DFT results

## Co2HfSi2 (I4/mmm, #139)
hybrid DFT (HSE06) results
mean atomic volume: 13.0 Å^3/atom

## C4O6 (P21/c, #14), under 8 GPa
r2SCAN+D3(BJ) results
mean atomic volume: 8.8 Å^3/atom

## MgN2V (R-3m, #166)
hybrid DFT (HSE06) results
mean atomic volume: 9.0 Å^3/atom

## CaCdSi (P4/nmm, #129)
DFT (r2SCAN) results
mean atomic volume: 23.2 Å^3/atom

## Ga5Al3N7P (P3m1)
DFT-PBEsol results
mean atomic volume: 12.0 Å^3/atom

## OSe3Sr4 (P4/mmm, #123)
r2SCAN+D3(BJ) results
mean atomic volume: 27.5 Å^3/atom

## As3Fe4PTe4 (P1, #1)
DFT (r2SCAN) results
mean atomic volume: 17.6 Å^3/atom

## PtTe2 (Pnnm, #58)
hybrid DFT (HSE06) results
mean atomic volume: 25.6 Å^3/atom
measured: PtTe2 (P-3m1): volume 24.43 Å³/atom (diffraction)

## Al2Cu4ScTi (P4/mmm, #123)
DFT (r2SCAN) results
mean atomic volume: 14.0 Å^3/atom

## chalcopyrite ZnSnP2 (I-42d), at 1 GPa
DFT-PBEsol results
mean atomic volume: 22.0 Å^3/atom

## Ga4NSb3 (Pmm2, #25)
hybrid DFT (HSE06) results
mean atomic volume: 23.5 Å^3/atom

## AlAsGaN (P3m1, #156)
SevenNet-l3i5 (machine-learned potential) results
mean atomic volume: 16.7 Å^3/atom

## MgO2 (Cmcm)
CHGNet 0.3.0 (machine-learned potential) results
mean atomic volume: 10.7 Å^3/atom

## F4La2Se2Sr (I4/mmm, #139)
PBEsol+D3(BJ) results
mean atomic volume: 18.1 Å^3/atom

## SeV (P-6m2, #187)
BEEF-vdW results
mean atomic volume: 15.8 Å^3/atom
measured: SeV (P63/mmc): volume 16.59 Å³/atom (diffraction)

## Ba2NbO6Sn (Fm-3m, #225)
MACE-MPA-0 (machine-learned potential) results
mean atomic volume: 14.9 Å^3/atom

## AlAs2Ga2P (Cm, #8)
PET-OMat-S (machine-learned potential) results
mean atomic volume: 22.7 Å^3/atom

## PtRuSc2 (P4/mmm, #123)
PET-OMat-S (machine-learned potential) results
mean atomic volume: 17.2 Å^3/atom

## AlNi2Pd (P4/mmm, #123), under 2.5 GPa
PET-OMat-S (machine-learned potential) results
mean atomic volume: 12.3 Å^3/atom

## Hf2N2AtBr (C2/c)
r2SCAN+D3(BJ) results
mean atomic volume: 23.6 Å^3/atom

## As3Li4PZn4 (Cm, #8)
r2SCAN+D3(BJ)-ATM results
mean atomic volume: 15.9 Å^3/atom

## SrPb5Te6 (C2/m)
DFT (r2SCAN) results
mean atomic volume: 35.5 Å^3/atom

## Ga4InP2Sb3 (R3m, #160), under 1 GPa
DFT (r2SCAN) results
mean atomic volume: 26.0 Å^3/atom

## LaBiIn2O6 (Imm2)
SevenNet-0+D3(BJ) (machine-learned potential) results
mean atomic volume: 14.2 Å^3/atom